O'3-NaNiO₂ (C2/m, monoclinic) | PBE | elastic modulus C33: 185 GPa | elastic modulus C44: 58.4 GPa | elastic modulus C66: 75.4 GPa
LuNi2B2C (I4/mmm) | PBE0 | elastic modulus C33: 277 GPa | elastic modulus C44: 67.4 GPa | elastic modulus C66: 130 GPa [measured: C33 306.8 GPa (77 K, ultrasonic phase method), C44 59.7 GPa (77 K, ultrasonic phase method), C66 157.1 GPa (77 K, ultrasonic phase method)]
Co₃Al₂Si₃O₁₂ garnet | HSEsol | elastic modulus C33: 326 GPa | elastic modulus C44: 92.9 GPa | elastic modulus C66: 92.9 GPa
rutile MgF₂ | HSE06 | elastic modulus C33: 205 GPa | elastic modulus C44: 55.4 GPa | elastic modulus C66: 95.3 GPa [measured: C33 201 GPa (single crystal), C44 56.5 GPa (single crystal), C66 97.8 GPa (single crystal, 298 K, ultrasonic pulse)]
ScAlO₃ perovskite (Pnma, orthorhombic) | revTPSS | elastic modulus C33: 385 GPa | elastic modulus C44: 122 GPa | elastic modulus C66: 161 GPa
cubic Ti₄Ni₂O (Fd-3m, cubic) | HSE06 | elastic modulus C33: 312 GPa | elastic modulus C44: 114 GPa | elastic modulus C66: 114 GPa
cubic Sr(NO₃)₂ (Pa-3, cubic) | PBE | elastic modulus C33: 38.1 GPa | elastic modulus C44: 13.9 GPa | elastic modulus C66: 13.9 GPa [measured: C44 15.9 GPa (293 K, ultrasonic)]
cubic NaClO₃ | r2SCANh | elastic modulus C33: 59.6 GPa | elastic modulus C44: 13.2 GPa | elastic modulus C66: 13.2 GPa [measured: C44 11.8 GPa (cubic, single crystal)]
tetragonal Li₂B₄O₇ (I4₁cd, tetragonal) | MS2 | elastic modulus C33: 43.6 GPa | elastic modulus C44: 58.0 GPa | elastic modulus C66: 59.2 GPa [measured: C33 53.9 GPa (single crystal), C44 58.5 GPa (tetragonal (4mm), single crystal), C66 46.7 GPa (tetragonal (4mm), single crystal)]
orthorhombic BeSiN₂ (Pna2₁, orthorhombic) | PBEsol | elastic modulus C33: 515 GPa | elastic modulus C44: 154 GPa | elastic modulus C66: 180 GPa
Lu2O3 (Ia-3) | SCAN | elastic modulus C33: 255 GPa | elastic modulus C44: 84.3 GPa | elastic modulus C66: 84.3 GPa
AlB2-type CrB₂ | HSE06+D3 | elastic modulus C33: 429 GPa | elastic modulus C44: 194 GPa | elastic modulus C66: 286 GPa [measured: C33 343.3 GPa (single crystal, 300 K, rectangular parallelepiped resonance), C44 143.1 GPa (single crystal, 300 K, rectangular parallelepiped resonance), C66 233.2 GPa (single crystal, 300 K, rectangular parallelepiped resonance)]
ZnGa₂O₄ spinel | AM05 | elastic modulus C33: 252 GPa | elastic modulus C44: 111 GPa | elastic modulus C66: 111 GPa
fcc Au | r²SCAN | elastic modulus C33: 169 GPa | elastic modulus C44: 26.3 GPa | elastic modulus C66: 26.3 GPa [measured: C44 42 GPa (cubic, single crystal, 296.5 K)]
tetragonal PbBrF (P4/nmm, tetragonal) | HSE06+D3, on the crystal relaxed again in that (remark: relaxed again to a c axis 7% shorter than its ground state's) | elastic modulus C33: 53.9 GPa | elastic modulus C44: 23.4 GPa | elastic modulus C66: 33.9 GPa
β′-CuZn | rVV10 | elastic modulus C33: 121 GPa | elastic modulus C44: 81.2 GPa | elastic modulus C66: 81.2 GPa [measured: C44 82.4 GPa (298 K, adiabatic)]
perovskite KNiF₃ | vdW-DF-cx | elastic modulus C33: 159 GPa | elastic modulus C44: 35.7 GPa | elastic modulus C66: 35.7 GPa
cubic Gd₃Ga₅O₁₂ (Ia-3d, cubic) | LDA | elastic modulus C33: 293 GPa | elastic modulus C44: 87.3 GPa | elastic modulus C66: 87.3 GPa [measured: C44 90.2 GPa (ultrasonic velocities)]
cubic ZnCr₂O₄ (Fd-3m, cubic) | vdW-DF2 | elastic modulus C33: 235 GPa | elastic modulus C44: 78.8 GPa | elastic modulus C66: 78.8 GPa
Na3Li(SO4)2·6H2O (R3c) | PBE | elastic modulus C33: 50.5 GPa | elastic modulus C44: 13.0 GPa | elastic modulus C66: 15.0 GPa
zinc-blende BP (F-43m, cubic) | RPBE | elastic modulus C33: 330 GPa | elastic modulus C44: 180 GPa | elastic modulus C66: 180 GPa [measured: C44 160 GPa (293 K)]
GaV4S8 (F-43m) | LDA | elastic modulus C33: 160 GPa | elastic modulus C44: 62.2 GPa | elastic modulus C66: 62.2 GPa
Zr3Al (Pm-3m) | revTPSS | elastic modulus C33: 156 GPa | elastic modulus C44: 82.2 GPa | elastic modulus C66: 82.2 GPa
Ta₄AlC₃ MAX phase | OFR2 | elastic modulus C33: 429 GPa | elastic modulus C44: 142 GPa | elastic modulus C66: 165 GPa
cubic YbP (Fm-3m, cubic) | BLYP | elastic modulus C33: 137 GPa | elastic modulus C44: 25.0 GPa | elastic modulus C66: 25.0 GPa [measured: C44 62 GPa (NaCl structure, single crystal, Brillouin scattering)]
wurtzite ZnO (P63mc) | HSE06 | elastic modulus C33: 220 GPa | elastic modulus C44: 42.8 GPa | elastic modulus C66: 45.7 GPa [measured: C33 209.5 GPa (hexagonal), C44 42 GPa (wurtzite), C66 44.3 GPa (hexagonal, class 6mm)]
rock-salt RbF | rev-vdW-DF2 | elastic modulus C33: 63.6 GPa | elastic modulus C44: 10.0 GPa | elastic modulus C66: 10.0 GPa [measured: C44 9.5 GPa (rock-salt)]
honeycomb Li₂IrO₃ | HSE06+D3 | elastic modulus C33: 215 GPa | elastic modulus C44: 65.6 GPa | elastic modulus C66: 73.7 GPa
cubic ErPdBi (F-43m, cubic) | r2SCAN0 | elastic modulus C33: 152 GPa | elastic modulus C44: 52.6 GPa | elastic modulus C66: 52.6 GPa
skutterudite CoP₃ | RPBE | elastic modulus C33: 300 GPa | elastic modulus C44: 109 GPa | elastic modulus C66: 109 GPa
Zr₂InC MAX phase | HSE06 | elastic modulus C33: 240 GPa | elastic modulus C44: 82.0 GPa | elastic modulus C66: 106 GPa
TbB4 (P4/mbm) | revPBE+D3 | elastic modulus C33: 456 GPa | elastic modulus C44: 124 GPa | elastic modulus C66: 137 GPa